Calculated properties

Calculations on MoCl3 [P63/mcm] (element: Mo) with PBEsol+U+V (U and V by linear response) yield a maximum local magnetic moment (PBEsol+U+V) of 2.05 μ_B. Calculations on wurtzite InP [P63mc] with r2SCAN+rVV10 yield a magnetic moment per atom of 0.0 μ_B/atom. With r2SCAN, we obtain for Zn$_2$Sr [No. 212] an E$_f$ of -0.2 eV/atom. Calculations on CrVO4 [Cc] with PBE yield a V/N of 10 Å3/atom. In the lab, CrVO4 (Cmcm) shows a volume of 11.38 Å³/atom (diffraction). With r2SCAN, we obtain for AuCaSb [No. 194] an E$_f$ of -0.9 eV/atom. Calculations on titanium borate [No. 15] with r2SCAN+U+rVV10 (remark: the magnetic order is undecided) yield a largest site-resolved magnetic moment of 0.74 μ_B, a magnetization of 0.00 T and an energy gain of the FM state over the most stable alternative spin configuration of 0.0 meV per magnetic atom. Calculations on KAgS [Fddd] with r2SCAN+rVV10 yield a V/N of 28 Å3/atom. With r2SCAN+rVV10, we obtain for Rb2PdS2 [Immm] a magnetic moment per atom of 0.0 μ_B/atom.